Computed values

PbSbO2Cl [Cmcm] / PBEsol / direction-averaged optical dielectric constant: 5.935 / long-wavelength refractive index n_∞ averaged over polarisation directions: 2.436 [experimental value: refractive index 2.35 (nadorite, at 589 nm)]
monoclinic Zn2Cd2STe2Se [No. 6] / AK13 / direction-averaged optical dielectric constant: 6.031 / long-wavelength refractive index n_∞ averaged over polarisation directions: 2.456
Ba2CaSnSe2S2 [P2/m] / r²SCAN / direction-averaged optical dielectric constant: 6.189 / long-wavelength refractive index n_∞ averaged over polarisation directions: 2.488
Sn3GeO8 [P-4m2], +2% biaxial strain in the (110) plane / N12 / direction-averaged optical dielectric constant: 4.099 / long-wavelength refractive index n_∞ averaged over polarisation directions: 2.025
monoclinic AgKO2 [No. 15] / AK13 / direction-averaged optical dielectric constant: 3.607 / long-wavelength refractive index n_∞ averaged over polarisation directions: 1.899
rhombohedral Ti2Pt2GeSn [No. 160] / PBEsol (remark: doubtful) / direction-averaged optical dielectric constant: 19.84 / long-wavelength refractive index n_∞ averaged over polarisation directions: 4.455
LuSF [Cmcm] / r²SCAN / direction-averaged optical dielectric constant: 5.356 / long-wavelength refractive index n_∞ averaged over polarisation directions: 2.314
NaLiZnGeSe4 [Pc] / r²SCAN / direction-averaged optical dielectric constant: 5.079 / long-wavelength refractive index n_∞ averaged over polarisation directions: 2.254
Rb2TeS2 [Cmc21], +2% biaxial strain in the (001) plane / PBEsol (remark: doubtful) / direction-averaged optical dielectric constant: 6.426 / long-wavelength refractive index n_∞ averaged over polarisation directions: 2.535
tetragonal BiIn2Pt4Ti4Sb [No. 82], +4.5% uniaxial deformation along [110], cell otherwise fixed / PBEsol (remark: doubtful) / direction-averaged optical dielectric constant: 23.55 / long-wavelength refractive index n_∞ averaged over polarisation directions: 4.853
orthorhombic Zn3Se2Te [No. 44] / AM05 (remark: doubtful) / direction-averaged optical dielectric constant: 7.971 / long-wavelength refractive index n_∞ averaged over polarisation directions: 2.823
BaPdO3 [P63mc] / PBEsol / direction-averaged optical dielectric constant: 5.746 / long-wavelength refractive index n_∞ averaged over polarisation directions: 2.397
orthorhombic AuNaRbSb [No. 40] / EV93 (remark: doubtful) / direction-averaged optical dielectric constant: 8.379 / long-wavelength refractive index n_∞ averaged over polarisation directions: 2.895
Cs3RbCu2P2 [Pm], -2.4% biaxial strain in the (100) plane / r2SCAN+D4 (remark: doubtful) / direction-averaged optical dielectric constant: 6.150 / long-wavelength refractive index n_∞ averaged over polarisation directions: 2.480
orthorhombic CaBa3S4 [No. 65] / r²SCAN / direction-averaged optical dielectric constant: 4.474 / long-wavelength refractive index n_∞ averaged over polarisation directions: 2.115
LiLuSi2O6 [R-3] / r²SCAN / direction-averaged optical dielectric constant: 3.125 / long-wavelength refractive index n_∞ averaged over polarisation directions: 1.768 / Δn (n_e − n_o): 0.120
rhombohedral Zn3CdTe4 [No. 160] / PBEsol (remark: doubtful) / direction-averaged optical dielectric constant: 9.145 / long-wavelength refractive index n_∞ averaged over polarisation directions: 3.024
GeO2 [C2/c] / PBEsol / direction-averaged optical dielectric constant: 3.300 / long-wavelength refractive index n_∞ averaged over polarisation directions: 1.817 [experimental value: GeO2 (P42/mnm): electronic permittivity 4.4 (along c); GeO2 (phase not stated): refractive index 2.016 (at 589 nm, 6-coordinate polymorph)]
monoclinic Ga2Al2GeSb2Te [No. 5] / PBEsol (remark: doubtful) / direction-averaged optical dielectric constant: 14.41 / long-wavelength refractive index n_∞ averaged over polarisation directions: 3.796
monoclinic SnRb2Cl2I4 [No. 12] / r²SCAN (remark: doubtful) / direction-averaged optical dielectric constant: 3.543 / long-wavelength refractive index n_∞ averaged over polarisation directions: 1.882
Rb2AsCl5 [I4mm], on the lattice of Rb2AsBr5 / PBEsol+D3(BJ) / direction-averaged optical dielectric constant: 2.627 / long-wavelength refractive index n_∞ averaged over polarisation directions: 1.621 / Δn (n_e − n_o): -0.145
tetragonal Cu2LuLaO2Se2 [No. 99] / PBEsol (remark: doubtful) / direction-averaged optical dielectric constant: 8.601 / long-wavelength refractive index n_∞ averaged over polarisation directions: 2.933
orthorhombic BiAuCs2 [No. 63] / r²SCAN (remark: doubtful) / direction-averaged optical dielectric constant: 7.089 / long-wavelength refractive index n_∞ averaged over polarisation directions: 2.663
triclinic Pb3Sn5O12 [No. 1] / r²SCAN (remark: doubtful) / direction-averaged optical dielectric constant: 8.342 / long-wavelength refractive index n_∞ averaged over polarisation directions: 2.888